DFT results

When C2H7N3O2 (space group P-1) (at 2 gigapascals) is calculated with rVV10, the electron effective mass is 3.01 m_e. We ran hybrid DFT (HSE06) on NaLiZnTe2 (space group P3m1) and found that its volume is 26.5 Å³/atom. We ran DFT (PBEsol) on Ba2PtCu (space group R3m) ((0001) biaxial strain, ε = -2.25%) and found that its density of states within about 0.2 eV of the Fermi level is 0.972 states/eV per atom, its mean Fermi velocity is 2.792 10⁵ m/s, its energy relative to the unstrained cell is 9.166 meV/atom and its mean in-plane stress, positive in tension is -1.774 GPa. We ran revTPSS on Hf2PtNiSi4 (space group Pm) ((001) biaxial strain, ε = -1.5%) and found that its density of states within about 0.2 eV of the Fermi level is 0.268 states/eV per atom. We ran DFT (LDA) on Nb4Zn3 (space group P6/mmm) and found that its lowest optical phonon at the zone centre (negative if imaginary) is 136.5 cm⁻¹. When GeRuSi (space group Pnma) is calculated with LAK (remark: doubtful: it includes the strain energy of another functional's geometry), the formation energy is -0.17 eV/atom. We ran DFT (r2SCAN) on ordered SrAuP0.5As0.5 (space group P-6m2) (uniaxial strain ε = +1.2% along [11-20]) and found that its calculated band gap is 0.00 eV. We ran DFT (PBEsol) on Ca2Sb2O7 (space group P21) and found that its volume is 12.8 Å³/atom. When Ca2Sb2O7 (Fd-3m) is measured, the volume is 12.27 Å³/atom (diffraction). We ran hybrid DFT (HSE06) on BiSF (space group P4/nmm) and found that its volume is 17.8 Å³/atom. We ran DFT (PBEsol) on WCoSi (space group F-43m) (remark: without LO-TO splitting) and found that its highest zone-center phonon is 337 cm-1. We ran DFT (r2SCAN) on cubic V4GaS8 and found that its calculated band gap is 0.00 eV. When it is measured, the band gap is 0.26 eV (cubic lacunar spinel, single crystal, 300 K, infrared reflectivity). When Li2Si3O7 (space group Pbcm) is calculated with DFT (PBEsol), the volume is 12.0 Å³/atom. In the lab, it shows a volume of 11.95 Å³/atom (298 K, diffraction). We ran DFT (PBEsol) on Ba2SrCu3In9 (space group Fmm2) (fixed Ba2SrAu3In9 cell) and found that its density of states within about 0.4 eV of the Fermi level is 0.456 states/eV per atom. When TaV2Cr4Mo (space group Pmmm) is calculated with hybrid DFT (HSE06), the calculated band gap is 0.00 eV. When Sn3GeO (space group Cmcm) is calculated with DFT (r2SCAN), the volume is 21.2 Å³/atom. When Bi4Zr3O12 (space group I4/mmm) is calculated with rev-vdW-DF2, the volume is 14.3 Å³/atom. We ran DFT (r2SCAN) on VRu5ZrN7 (space group R3m) (remark: doubtful) and found that its largest spin moment on one atom is 1.198 μB. We ran MACE-MPA-0 (machine-learned potential) on PtCo2Ni2Si10 (space group R3m) and found that its lowest optical phonon at the zone centre (negative if imaginary) is 35.21 cm⁻¹. We ran DFT (PBEsol) on Ca2TiSnPN3 (space group Pm) and found that its volume is 14.6 Å³/atom. We ran DFT (PBEsol) on Tl2MgH4 (space group I4/mmm) and found that its formation energy is 0.16 eV/atom. We ran PET-OMAD-S (machine-learned potential) on Ta5Rh (space group Cmmm) and found that its formation energy is -0.19 eV/atom. We ran DFT (r2SCAN) on ordered Ga2.5Al0.5NAs2 (space group Cm) (uniaxial strain ε = -1.5% along [001]) (remark: doubtful: the average over energy may be far from the value at the Fermi level itself, and can even change the other way) and found that its density of states within about 0.4 eV of the Fermi level is 0.025 states/eV per atom. When CsIF6 (space group R-3) is calculated with hybrid DFT (HSE06), the volume is 20.3 Å³/atom. We ran TM on ordered GaAs0.5Sb0.5 (space group Fdd2) (I-4 ordering) and found that its energy relative to the I-42d order is 0.000 meV/atom.